Simulation summary

## TbMnO₄ (I4₁/amd)
r2SCAN+U results
volume: 13 Å³ per atom

## C₄H₄BaO₆ (P2₁/c)
r2SCAN+rVV10 results
volume: 10 Å³ per atom
experiment: volume 10.17 Å³/atom (298 K, diffraction)

## La2Co2O5 (Pnma)
r2SCAN+U results
volume: 14 Å³ per atom

## ScPt₂Ga (I4/mmm)
r2SCAN results
volume: 16 Å³ per atom

## Gd₂Sc₂Ge₂O (I4/mmm)
r2SCAN results
volume: 20 Å³ per atom

## Zr₄Pt (I4/mmm)
r2SCAN results
volume: 21 Å³ per atom

## MoFe (R3̄m)
r2SCAN results
volume: 13 Å³ per atom

## BiAlTaO₆ (P312)
r2SCAN results
volume: 12 Å³ per atom

## BaRu₄Ge₄ (I4/m)
r2SCAN results
volume: 18 Å³ per atom

## SrCa2Pd9 (R-3m)
r2SCAN results
volume: 19 Å³ per atom

## EuIrGe₂ (Cmcm)
r2SCAN results
volume: 21 Å³ per atom

## Ta₂FeSi₂ (C2/m)
r2SCAN results
volume: 14 Å³ per atom

## Fr₂Hg₂F₇ (C2/m)
r2SCAN results
volume: 21 Å³ per atom

## CsCoCrCl₆ (C2)
r2SCAN+U+rVV10 results
volume: 29 Å³ per atom

## TiRhGe (P-62m)
r2SCAN results
volume: 15 Å³ per atom

## NaTa₂Si₂O₈(PO₄) (Cc)
r2SCAN results
volume: 14 Å³ per atom

## RbPO₃ (P2₁/c)
r2SCAN results
volume: 18 Å³ per atom

## Ti6BSe2 (P-62m)
r2SCAN results
volume: 15 Å³ per atom

## La₆PtAu₅ (Immm)
r2SCAN results
volume: 26 Å³ per atom

## Y₅Pt₂ (C2/c)
r2SCAN results
volume: 27 Å³ per atom

## ordered SrAg₂In₀.₅Ga₁.₅ (P4̄m2)
r2SCAN results
volume: 23 Å³ per atom

## CsTl2HgCl5 (I4/mcm)
r2SCAN+rVV10 results
volume: 30 Å³ per atom

## Ca₃CoIn₃Sn₂ (P6̄2m)
r2SCAN results
volume: 25 Å³ per atom

## Sr11(CN2)2N6 (P42/mnm)
r2SCAN results
volume: 20 Å³ per atom